Simulation summary

Q: What does DFT (PBEsol) give for wurtzite SiGe (space group P63mc) (+1% biaxial strain in the (0001) plane) (remark: without LO-TO splitting)?
A: The highest zone-center phonon is 401 cm⁻¹.
In experiments on Si0.5Ge0.5 (diamond-type random alloy, Fd-3m), the highest zone-centre phonon is 490 cm⁻¹ (film, 300 K, Raman scattering).

Task: estimate the SCAN result for Mg2BiVN4 (space group I-4m2).
Answer: density of states at the Fermi level 0.274 states/eV per atom, spin polarisation near the Fermi level 62.86 % and largest spin moment on one atom 1.427 μB